Formula  Space group  Case  measured  Theory  Remark  Result
NaMo2O4  I41/amd  -  -  MS2  doubtful: the average over energy may be far from the value at the Fermi level itself, and can even change the other way  density of states within about 0.4 eV of the Fermi energy 0.436 states/eV per atom
tetragonal ordered Ba0.5Sr0.5TiO3  P4mm  -  Ba0.5Sr0.5TiO3 (alloy, Pm-3m): optical gap = 3.96 eV (film)  PW91  -  calculated band gap 1.78 eV
K2TaNbO6  P4/mmm  -  -  PBEsol  doubtful  directionally averaged hole effective mass (harmonic mean) 1.448 m0
tetragonal lanthanum palladium indium oxide LaPdInO4  I4mm  -  -  r²SCAN  doubtful: it includes the strain energy of another functional's geometry  E_form -1.98 eV/atom
tantalum tin sulfide TaSnS4  -  nanosheet  -  PBEsol  -  nearest-neighbor distance averaged over all atoms 2.478 Å; thickness d from the bottommost to the topmost atom 2.880 Å; unit-cell edge length a 3.497 Å; cell parameter along the b axis 6.437 Å; mean distance between the tantalum site and the 6 closest atoms 2.463 Å
tetragonal sodium lanthanum sulfide (NaLaS2)  I41/amd  -  -  PET-MAD-S 1.6 (machine-learned potential)  -  E_form -2.19 eV/atom
monoclinic CoAg4Al7 intermetallic  P2/m  at 4 GPa  -  LDA  -  density of states within about 0.4 eV of the Fermi energy 0.401 states/eV per atom
cubic ordered Ba0.5Ca0.5ZrO3  Fm-3m  -  -  PBEsol  -  K0 165 GPa
LiNbO3-type lithium tantalate  -  -3% (0001) biaxial strain  unstrained LiTaO3 (R3c): volume = 10.56 Å³/atom (diffraction)  PET-OMat-S (machine-learned potential)  -  V/N 10.4 Å³/atom
Na2Cr3BiO8  R-3m  -  -  r²SCAN  -  maximum spin magnetic moment on a single atom 2.840 μ_B
ReO3-type tungsten trioxide  -  uniaxial strain ε = -2% along [110]  unstrained WO3 (P21/c): band gap = 2.7 eV (indirect)  B3LYP  -  calculated band gap 1.99 eV
Ti8Si5Ge3  Cm  at 2 GPa  -  PBE  -  density of states within about 0.4 eV of the Fermi energy 0.581 states/eV per atom